Computed values

Ta3S4 (C2/m), under uniaxial strain of +2% in the [100] direction, other dimensions fixed; DFT (PBE); mean density of states in a window of roughly ±0.2 eV centred on EF: 0.411 states/eV per atom; energy difference ΔE with respect to the unstrained lattice: 3.896 meV/atom; uniaxial stress σ (positive in tension): 3.474 GPa
MnP-type CoP; DFT (PBEsol); mean density of states in a window of roughly ±0.2 eV centred on EF: 0.516 states/eV per atom
Mg3CdHg2Te6 (Pm); DFT (PBE); calculated minimum direct band gap: 0.423 eV
SiGe (P63/mmc); DFT (PBE); mean density of states in a window of roughly ±0.2 eV centred on EF: 0.369 states/eV per atom; mean Fermi velocity ⟨vF⟩: 11.36 10⁵ m/s; relative total energy (Cm phase taken as zero): 325.3 meV/atom
TiSiC2 (P3m1), cell parameters taken from HfSiC2; DFT (PBE); mean nearest-neighbour distance: 2.013 Å; average Ti-site bond length (4 nearest neighbors): 2.094 Å
SnSi5C6 (P3m1), -2% axial strain in the [1-100] direction; GFN1-xTB (tight binding); atomic volume: 11.5 Å³ per atom
HfMoCN (R3m); PET-OMat-S (machine-learned potential); isotropic shear modulus μ (Hill approximation): 150.1 GPa; modulus of elasticity (Hill average): 380.1 GPa; elastic constant C11: 484.1 GPa; elastic constant C12: 188.2 GPa; elastic constant C13: 170.6 GPa; elastic constant C33: 421.0 GPa
BaSrHfTiO6 (Pmmm); DFT (PBEsol); atomic volume: 13.1 Å³ per atom
CsMnI3 (P63/mmc), -2.4% biaxial strain parallel to (0001); DFT (PBE); atomic volume: 40.6 Å³ per atom; vs experiment: unstrained CsMnI3 (P63/mmc): volume = 40.42 Å³/atom (diffraction)
WTi3Se5TeS2 (P3m1); rVV10; mean density of states in a window of roughly ±0.4 eV centred on EF: 0.399 states/eV per atom
In3GaAlAs5 (R3m); DFT (r2SCAN); atomic volume: 26.2 Å³ per atom
TiS2 (P-3m1), +0.75% axial strain in the [11-20] direction; DFT (LDA) (remark: doubtful); mean density of states in a window of roughly ±0.2 eV centred on EF: 0.202 states/eV per atom
SnSi4C5 (P3m1); PET-OMat-S (machine-learned potential); atomic volume: 11.6 Å³ per atom
Ca5Ge3H (I4/mcm), under +4.5% shear between [100] and [001]; PET-OMat-S (machine-learned potential); energy difference ΔE with respect to the unstrained lattice: 4.970 meV/atom; σ_shear: 1.459 GPa
Ta2NbN3 (Cm), +1% biaxial strain parallel to (001); DFT (PBEsol); atomic volume: 10.8 Å³ per atom
Hf2GeTiO8 (C222); DFT (PBEsol); atomic volume: 12.4 Å³ per atom